Calculated properties

Q: What does r²SCAN give for Na2Ti3Cl8 [R3m]?
A: The volume is 22 A^3/atom.
When it is measured, the volume is 22.04 Å³/atom (diffraction).

Task: estimate the r2SCAN+rVV10 result for tetragonal ZrAc2O4I2 [I4/mmm, #139].
Answer: total magnetic moment per atom 0.0 Bohr magnetons per atom

Task: estimate the HSE result for tetragonal ZrSrN2 [P4/nmm, #129].
Answer: calculated minimum direct band gap 2.35 eV, theoretical density 5.09 g/cm3 and E_hull (compound itself excluded from the hull) -93 meV/atom

Task: estimate the r2SCAN+rVV10 result for Be2NiO4 [R-3m].
Answer: bulk modulus B 104 GPa

Task: estimate the GGA-PBE result for monoclinic Al2Pt3Pd [P21/m, #11] (spin polarisation off).
Answer: bulk modulus B 194 GPa

Q: What does GGA-PBEsol give for cubic Cr2FeS4 [Fd-3m, #227]?
A: The theoretical density is 4.20 g/cm3 and the total density of states (TDOS) at EF is 0.50 per eV per atom.
Experimentally, it has a density of 3.842 g/cm³ (daubréelite, X-ray).

Task: estimate the r2SCAN0 result for LiSrAlF6 [P312].
Answer: calculated minimum direct band gap 11.14 eV, theoretical density 3.48 g/cm3 and E_hull (compound itself excluded from the hull) -4 meV/atom
Measurements on LiSrAlF6 (P-31c) find an optical gap of 10.4 eV (optical absorption edge). Measurements on LiSrAlF6 (trigonal, P-31c) find a density of 3.45 g/cm³ (300 K).

Q: What does GGA-PBE give for hexagonal NbHoBS [P63mc, #186]?
A: The theoretical density is 7.49 g/cm3, the E_hull (compound itself excluded from the hull) is 473 meV/atom and the total density of states (TDOS) at EF is 0.52 per eV per atom.

Task: estimate the r2SCAN+rVV10 result for monoclinic PbO4H4 [Cc, #9].
Answer: calculated minimum direct band gap 1.74 eV

Q: What does r2SCAN+U give for orthorhombic GaFeTeO6 [Cmmm, #65]?
A: The volume is 11 A^3/atom.

Task: estimate the r²SCAN result for orthorhombic CaTl2O4 [Cmcm, #63].
Answer: theoretical density 8.78 g/cm3, E_hull (compound itself excluded from the hull) -1 meV/atom and cohesive energy 4.01 eV atom⁻¹

Q: What does r²SCAN give for orthorhombic As2O3 [Pnma, #62] (spin polarisation off)?
A: The theoretical density is 4.18 g/cm3 and the cohesive energy is 3.98 eV atom⁻¹.
Measurements on As2O3 (arsenolite, Fd-3m) find a density of 3.86 g/cm³ (298 K). Measurements on As2O3 (phase not stated) find a cohesive energy of 4.16 eV per atom (heats of formation).